Computed values

Q: What does GGA-PBEsol give for Cd₂LaO₆Sb (space group R3̄, #148)?
A: The mean nearest-neighbour distance is 2.084 Å, the cell parameter a is 5.796 Å and the average nearest-neighbor distance at the 9-coordinate Cd site is 2.734 Å.

Task: estimate the optB88-vdW result for GeNb₂Si₃Ta₂ (space group Pm, #6) (remark: doubtful: it includes the strain energy of another functional's geometry).
Answer: formation enthalpy -0.2 eV/atom

Q: What does mBJ give for Co₂GeSi (space group P2₁, #4) (uniaxial strain ∥ [100]: +1.5%, transverse dimensions constant)?
A: The calculated electronic band gap is 0.0 eV.

Q: What does DFT-LDA give for Fe₂MnPd₃ (space group P2/m, #10)?
A: The DOS within ~0.2 eV of E_F is 0.699 states/eV per atom, the spin polarisation near the Fermi level is -54.86 % and the highest spin magnetic moment among all atomic sites is 3.567 μB.

In experiments on O2Ti (P42/mnm), the formation enthalpy is -943.9 kJ/mol (298 K, CODATA review of thermochemical data).
Task: estimate the rSCAN result for O₂Ti (space group P3₂21, #154).
Answer: formation enthalpy -3.2 eV/atom

Task: estimate the GGA-PBEsol result for CdTe₃Zn₂ (space group P6₃mc, #186).
Answer: cell parameter a 4.370 Å, c-axis length 21.71 Å, density 5.789 g/cm3 and mean nearest-neighbour distance 2.658 Å

Task: estimate the PBE+D3 result for BiIn₂Sb (space group P4mm, #99).
Answer: DOS within ~0.2 eV of E_F 0.256 states/eV per atom and Fermi-surface average of v_F 6.621 10⁵ m/s

Task: estimate the mBJ result for α-BiF₃.
Answer: harmonic mean of the directional hole effective masses 2.721 m_e

In experiments on CuGaS2 (I-42d), the volume is 18.72 Å³/atom (diffraction).
Task: estimate the GGA-PBEsol result for CuGaS₂ (space group Amm2, #38).
Answer: mean atomic volume 18 Å³/atom

Task: estimate the GGA-PBE result for Ni₃PdSi₄ (space group Pmc2₁, #26).
Answer: DOS within ~0.4 eV of E_F 0.290 states/eV per atom

Task: estimate the rigid-ion Morse (force field) result for Ba3ZrTi2O9 (space group P4mm) (-3.6% biaxial strain in the (001) plane) (remark: doubtful).
Answer: strain energy per atom 36.80 meV atom⁻¹ and average in-plane stress (tensile positive) -13.00 GPa

Task: estimate the GGA-PBEsol result for Co₂Fe (space group P6̄m2, #187) ((0001) plane strained biaxially by -2.4%) (remark: doubtful).
Answer: perpendicular strain ε_⊥ along the (0001) normal -1.435 %

Task: estimate the DFT-LDA result for MoTi (space group Cmmm, #65) (+3% strain applied along the [001] axis).
Answer: mean atomic volume 15 Å³/atom

Task: estimate the RPBE result for HfN₂Zr (space group P6̄m2, #187) (remark: doubtful).
Answer: Fermi-surface average of v_F 4.815 10⁵ m/s

Q: What does Stillinger-Weber (force field) give for Zn2SeTe (space group P3m1)?
A: The softest optical mode frequency at q = 0 (negative if unstable) is 76.22 1/cm.

Task: estimate the SevenNet-l3i5 (machine-learned potential) result for Ti3Hf3C4Si2 (space group P3m1).
Answer: Hill shear modulus 102.8 GPa, E_VRH 258.1 GPa, elastic constant C11 310.4 GPa, elastic constant C12 107.7 GPa, elastic constant C13 119.9 GPa and elastic constant C33 269.8 GPa

Q: What does GGA-PBEsol give for InN₄Sc₃ (space group Pmmm, #47)?
A: The mean atomic volume is 12 Å³/atom.

Q: What does MACE-MPA-0 (machine-learned potential) give for O₆PbSn₂Sr (space group I4̄2m, #121) (remark: without LO-TO splitting)?
A: The highest phonon wavenumber at q = 0 (without LO–TO splitting) is 671 1/cm.

Q: What does GGA-PBEsol give for CsO₈P₂Sb (space group P3̄, #147)?
A: The electron effective mass is 1.04 m_e.

Task: estimate the GFN1-xTB (tight binding) result for ZrSi5N8 (space group I-4).
Answer: Hill shear modulus 59.34 GPa, E_VRH 161.6 GPa, elastic constant C11 249.4 GPa, elastic constant C12 183.9 GPa and elastic constant C13 160.9 GPa

Q: What does PBE+D3(BJ) give for WZrS3Se (space group P3m1) (on the lattice of WMoS3Se)?
A: The mean nearest-neighbour distance is 2.490 Å and the average nearest-neighbor distance at the 6-coordinate Zr site is 2.571 Å.

Task: estimate the PET-OMAD-S+D3(BJ) (machine-learned potential) result for Bi₆Se₅Te (space group P3m1, #156) (remark: without LO-TO splitting).
Answer: highest phonon wavenumber at q = 0 (without LO–TO splitting) 169 1/cm

Q: What does r2SCAN meta-GGA give for Sn5C3 (space group P-43m)?
A: The DOS within ~0.2 eV of E_F is 0.172 states/eV per atom.

Q: What does GGA-PBEsol give for N₂TiZr (space group P4/mmm, #123) (-2.4% biaxial strain in (001), no Poisson relaxation)?
A: The softest optical mode frequency at q = 0 (negative if unstable) is 237.0 1/cm.

Task: estimate the rev-vdW-DF2 result for Nb₂ReV (space group P2/m, #10) (+2% strain applied along the [010] axis).
Answer: DOS within ~0.2 eV of E_F 0.762 states/eV per atom and Fermi-surface average of v_F 4.927 10⁵ m/s

Task: estimate the revPBE result for Nb₂Ta (space group Fmmm, #69) ((001) plane strained biaxially by -2.4%).
Answer: DOS within ~0.2 eV of E_F 1.460 states/eV per atom and Fermi-surface average of v_F 4.582 10⁵ m/s

Q: What does MACE-MPA-0 (machine-learned potential) give for CoMnPb₂Y₂ (space group P4̄m2, #115)?
A: The elastic constant C44 is 17.56 GPa.

Task: estimate the r2SCAN meta-GGA result for Ge₂Ni₃PdSi₂ (space group Pm, #6) ((100) plane strained biaxially by +2.4%).
Answer: DOS within ~0.2 eV of E_F 0.299 states/eV per atom

Q: What does GGA-PBEsol give for GeHfO₄ (space group Cmmm, #65) (-2.4% biaxial strain in (010), no Poisson relaxation)?
A: The total (electronic + ionic) dielectric constant is 20.

Q: What does r2SCAN meta-GGA give for HgMgS₂ (space group P3m1, #156) (+1% strain applied along the [0001] axis)?
A: The calculated electronic band gap is 1.2 eV.

Q: What does GGA-PBE give for BrCl₅K₂Os (space group I4mm, #107) ((001) plane strained biaxially by -1.5%)?
A: The DOS within ~0.2 eV of E_F is 0.603 states/eV per atom, the spin polarisation near the Fermi level is -99.96 %, the highest spin magnetic moment among all atomic sites is 1.454 μB, the strain energy per atom is 0.898 meV atom⁻¹ and the average in-plane stress (tensile positive) is -0.308 GPa.

Q: What does GGA-PBE give for CuLaO₃Rb (space group Imm2, #44) (at p = 8 GPa)?
A: The DOS within ~0.2 eV of E_F is 0.145 states/eV per atom.